Calculated properties

Q: What does DFT-PBEsol give for TlTcO3 (Fd-3m, #227)?
A: The largest atomic moment is 0.45 μB, the magnetisation is 0.00 T, the size of the spin polarisation at Fermi level is 0.0 % and the lead of parallel spins over the best other order is -10 meV per magnetic atom.

Q: What does r2SCAN+U give for CsCo2F7 (Pmma)?
A: The density is 4.25 g/cm³ and the energy above competing phases is 13 meV/atom.

Q: What does DFT-r2SCAN give for Hf2(CN2)N2 (P2_1/c, #14) (NM calculation)?
A: The energy of formation is -1.20 eV/atom.

Q: What does the Bethe-Salpeter equation (on r2SCAN's bands) give for KB5O7(OH)2·H2O (P21/c) (gap: HSE06)?
A: The binding energy of the lowest singlet exciton by the Bethe-Salpeter equation is 1.635 eV, the height of the first bright exciton above the lowest singlet is 378 meV, the separation of the lowest singlet from the first that isn't dark is 5 meV, the total oscillator strength of the first bright exciton is 0.20 per nm³, the best-polarised oscillator strength of the first bright exciton is 0.6 per nm³ and the height of the lowest singlet exciton above the lowest triplet is 312.4 meV.

Task: estimate the DFT-HSE06 result for CuMnSI (Cc, #9).
Answer: calculated band gap 2.97 eV

Q: What does DFT-PBE give for Ti2VIr3Ga3 (P6_3/mmc, #194)?
A: The bulk modulus is 186 GPa.

Q: What does DFT-r2SCAN give for ScRh3B (Cm) (no spin)?
A: The volume is 13.6 Å³/atom.
Experimentally, ScRh3B (Pm-3m) has a volume of 13.56 Å³/atom (diffraction).

Q: What does DFT-r2SCAN give for CeSi2 (I41/amd)?
A: The spin polarisation of the current, negative for the minority spin is -35 %.